Simulation summary

Bi2Cl2OSe (No. 115), using the Bi2OSCl2 cell parameters
functional: PBEsol
remark: without LO-TO splitting
ω_max(Γ): 263 cm^-1

Mn2O5Si (No. 36)
functional: r2SCAN
highest spin moment of any atom: 3.850 μ_B

ThCr2Si2-type Co2LaP2, (110) plane strained biaxially by +3%
functional: SevenNet-l3i5 (machine-learned potential)
E_strain: 14.59 meV per atom
mean in-plane normal stress in the tension-positive convention: 4.763 GPa

wurtzite BeTe, (0001) plane strained biaxially by +1.5%
functional: GW (G₀W₀@PBEsol)
calculated minimum direct band gap: 3.482 eV
measured: unstrained BeTe (zinc blende, F-43m): smallest direct gap = 4.1 eV (300 K, optical reflection)

MgSe3Zn2 (No. 25)
functional: r2SCAN
conduction-band effective mass: 0.16 m_e

ZrSnO4 (Cmmm)
functional: PW91
conduction-band effective mass: 0.37 m_e

HfO2 (P42/nmc), -1.6% uniaxial strain along [100]
functional: PBEsol
mean atomic volume: 11 Å³ per atom
measured: unstrained HfO2 (P21/c): volume = 11.53 Å³/atom (diffraction)

MoReSe4, 2D form, uniaxial strain of +2.25% parallel to the shortest primitive vector
functional: optB88-vdW
N(E) within ~0.2 eV of E_F: 0.573 states/eV per atom